* 1T-ZrS2 (P-3m1): revPBE+D3 lattice constant a 3.611 Å, lattice constant c 5.572 Å; vs measured: a = 3.68, c = 5.85 Å (CdI2 type)
* ulexite (NaCaB5O6(OH)6·5H2O): PBE isotropic shear modulus 16.5 GPa, isotropic Young's modulus 42.0 GPa, isotropic Poisson's ratio 0.272, elastic constant C11 69.2 GPa, elastic constant C12 13.4 GPa, elastic constant C13 13.6 GPa
* orthorhombic strontium bismuth niobium oxide: r2SCAN+rVV10 cohesive energy 5.86 eV per atom
* rock-salt CrN (Fm-3m): PBEsol volume 8.4 Å³/atom; vs measured: volume = 8.92 Å³/atom (diffraction)
* Rb5Li6B11O22 (C2): HSEsol lattice constant a 11.586 Å, lattice constant b 7.079 Å, lattice constant c 13.678 Å, cell angle β 107.37 degrees
* barium mercury selenide BaHgSe2 (Pmc21): B3LYP energy of formation -1.31 eV/atom
* claudetite I (diarsenic trioxide): SCAN energy of formation -1.29 eV/atom; vs measured: formation enthalpy = -313 kcal/mol for As4O6, or -1.36 eV/atom (monoclinic, 298 K)
* samarium orthoaluminate perovskite: rVV10 isotropic shear modulus 110 GPa, isotropic Young's modulus 274 GPa, isotropic Poisson's ratio 0.247, elastic constant C11 276 GPa, elastic constant C12 104 GPa, elastic constant C13 104 GPa; vs measured: shear modulus = 123 GPa (perovskite, isotropic aggregate value)
* zinc orthosilicate-I: BLYP energy of formation -2.13 eV/atom; vs measured: formation enthalpy = -1636.7 kJ/mol (298 K)
* K2B4O7 (P-1): RPBE lattice constant a 6.667 Å, lattice constant b 10.002 Å, lattice constant c 10.693 Å, cell angle α 88.97 degrees, cell angle β 77.29 degrees, cell angle γ 78.97 degrees
* Pb2O3 (dilead trioxide) (P21/c): r2SCAN0 calculated least direct gap 3.25 eV
* W10O29 (P2/m): RPBE energy of formation -2.03 eV/atom; vs measured: formation enthalpy = -16200 kJ/mol for W20O58 (monoclinic)
* V6O13 (hexavanadium tridecaoxide) (C2/m): revPBE volume 11.9 Å³/atom; vs measured: volume = 11.49 Å³/atom (diffraction)
* AgGaTe2 (silver gallium ditelluride) (I-42d): r2SCAN, corrected for spin-orbit coupling calculated least direct gap 0.56 eV; vs measured: band gap = 1.35 eV (chalcopyrite)
* dolomite calcium magnesium dicarbonate: BLYP energy of formation -2.22 eV/atom; vs measured: formation enthalpy = -2326.3 kJ/mol, or -2.411 eV/atom (dolomite, 298 K)
* gamma-germanium(IV) nitride (Fd-3m): BLYP elastic constant C33 308 GPa, elastic constant C44 202 GPa, elastic constant C66 202 GPa
* barium samarium titanium oxide BaSm2Ti4O12 (Pm): BLYP energy of formation -3.33 eV/atom
* skutterudite rhodium triantimonide: HSEsol calculated least direct gap 0.27 eV
* YPtSb (yttrium platinum antimonide) (F-43m), on the r2SCAN structure: mBJ calculated least direct gap 0.45 eV; vs measured: band gap = 0.16 eV (high-temperature resistivity)
* PbCl2-type barium diiodide: rev-vdW-DF2 lattice constant a 8.854 Å, lattice constant b 5.259 Å, lattice constant c 10.678 Å; vs measured: a = 8.922, b = 5.304, c = 10.695 Å (diffraction, on the paper's own axes)
* wurtzite beryllia (P63mc): r2SCAN lattice constant a 2.692 Å, lattice constant c 4.372 Å; vs measured: a = 2.69, c = 4.37 Å (hexagonal)
* BaTe4O9 (C2/c): HSE06, corrected for spin-orbit coupling energy of formation -1.31 eV/atom
* BaGa2Si2O8 (C2/c): r2SCAN0 calculated least direct gap 7.20 eV
* Y-124 (Y124): optB86b-vdW energy of formation -1.85 eV/atom